DFT results

Task: estimate the DFT (r2SCAN) result for the (110) face of B2 AgSc.
Answer: electron work function 3.66 eV

Task: estimate the DFT (r2SCAN) result for MgCo6P4 [P-6m2] (remark: the magnetic order is undecided).
Answer: total magnetic moment per atom 0.18 μ_B/atom

Task: estimate the r²SCAN+U result for Fe3MgCa4O8 [P-4].
Answer: density 3.88 g/cm3

Q: What does hybrid DFT (HSE06) give for Cd2SiS4 [I-42m]?
A: The theoretical band gap is 3.29 eV.

Task: estimate the r²SCAN+U, scaled to measurement result for Ca2K3SbO6 [C2/m].
Answer: r2SCAN+U-derived photon energy of Mn(II) emission 1.83 eV

Task: estimate the hybrid DFT (HSE06) result for ilmenite-type magnesium metasilicate.
Answer: theoretical band gap 8.14 eV
In the lab, MgSiO3 (enstatite, Pbca) shows a band gap of 8.8 eV (300 K, normal-incidence specular reflectance).

Q: What does DFT (r2SCAN) give for CaF2-type platinum dialuminide?
A: The formation energy E_f of the most favorable swap defect between two different elements is 3.32 eV.

Task: estimate the r²SCAN+rVV10 result for Cu2Hg3S4 [C2/c].
Answer: density 7.55 g/cm3, E_hull (compound itself excluded from the hull) 49 meV per atom and cohesive energy E_c 2.73 eV atom⁻¹

Q: What does DFT (r2SCAN) give for the (10-1) face of Al3Sr3N5 [P-1]?
A: The γ_surf is 0.94 J m-2.

Q: What does the study of a defect (r²SCAN, against HSE06's band edges) give for a zinc-on-aluminum substitution in Al2CS [I-42d]?
A: The defect formation energy E_f (E_F at midgap, most favorable chemical potentials) is 1.92 eV.

Task: estimate the r²SCAN+rVV10 result for the (10-11) face of Cd2BaCl6 [P-31m].
Answer: semilocal EA 3.26 eV and ionisation potential from a semi-local functional 7.90 eV

Task: estimate the HSE06, as a correction to r²SCAN result for the (010) face of wolframite-type scandium tantalate [P2/c].
Answer: E_vac − E_C (HSE06) 2.29 eV and ionization energy (HSE06) 8.11 eV

Q: What does hybrid DFT (HSE06) give for RbNbN2 [Pbca]?
A: The theoretical band gap is 2.97 eV.

Q: What does DFT (r2SCAN) give for η-carbide Ni2Nb4C?
A: The total magnetic moment per atom is 0.00 μ_B/atom.

Q: What does r²SCAN+rVV10 give for the (40-1) surface of Hg2Ge2As3P [C2]?
A: The γ_surf is 0.65 J m-2.

Task: estimate the r²SCANh result for ordered AgZn2Ga0.125Al0.875O4 [I-42m].
Answer: total magnetic moment per atom 0.00 μ_B/atom

Task: estimate the DFT (r2SCAN) result for V2Zr2C3 [Pm].
Answer: modulus of rigidity (G) 119 GPa and Young's modulus E 299 GPa

Task: estimate the r²SCAN+rVV10 result for the (001) face of Bi2OSe2 [P4/nmm].
Answer: semilocal EA 4.55 eV and ionisation potential from a semi-local functional 5.52 eV

Task: estimate the DFT (r2SCAN) result for the (213) face of RuLaSi3 [I4mm].
Answer: γ_surf 1.50 J m-2

Task: estimate the DFT (r2SCAN) result for Sc2O [I41/amd].
Answer: elongation of the crystal's equilibrium form 1, flatness of the Wulff polyhedron 1.067, fraction of the Wulff shape covered by the predominant {hkl} family 33 %, mean specific surface energy of the Wulff polyhedron 1.36 J m-2, nanoparticle formation energy (size 5 nm) -1.971 eV atom⁻¹ and sphericity of the equilibrium crystal shape 0.92

Q: What does r²SCAN+rVV10 give for thorium titanate [C2/m]?
A: The K_0 is 164 GPa.

Task: estimate the hybrid DFT (HSE06) result for LaAgO2 [R-3m].
Answer: theoretical band gap 4.21 eV

Q: What does r²SCAN+rVV10 give for Ag3PS4 [Pmn21]?
A: The total magnetic moment per atom is 0.00 μ_B/atom.

Q: What does DFT (r2SCAN) give for the (010) face of PtMg7Bi16O48 [Fmmm]?
A: The γ_surf is 0.91 J m-2.

Task: estimate the HSEsol result for Al7In24BiN32 [P1].
Answer: formation energy per atom -0.28 eV atom⁻¹

Q: What does the study of a defect (r²SCAN, against HSE06's band edges) give for silver in an interstitial position in ordered In0.125Ga0.875As [F-43m]?
A: The defect formation energy E_f (E_F at midgap, most favorable chemical potentials) is 1.93 eV and the interstitial formation energy at mid-gap (elemental reference) is 1.93 eV.

Q: What does r²SCAN+rVV10 give for Pt3Y5 [P6_3/mcm]?
A: The total magnetic moment per atom is 0.00 μ_B/atom.

Task: estimate the the study of doping limits (r²SCAN+rVV10, against HSE06's band edges) result for ordered ZnSnAs1.5P0.5 [C2].
Answer: n-type doping limit below the CBM -0.101 eV and p-type Fermi level limit above E_v -0.15 eV

Q: What does DFT (r2SCAN) give for Zn3AuSr4 [Pmm2]?
A: The formation energy per atom is -0.36 eV atom⁻¹.

Q: What does DFT (r2SCAN) give for Ag3LaS3 [R-3]?
A: The density is 5.78 g/cm3, the E_hull (compound itself excluded from the hull) is 37 meV per atom and the cohesive energy E_c is 4.02 eV atom⁻¹.

Task: estimate the DFT (r2SCAN) result for 15R-zinc sulfide.
Answer: volume 19.6 Å^3/atom
In experiments on it, the volume is 19.85 Å³/atom (15-layer polytype, diffraction).

Q: What does r²SCAN+U, scaled to measurement give for ZrCaGeO5 [P-1]?
A: The r2SCAN+U-derived photon energy of Mn(II) emission is 2.00 eV.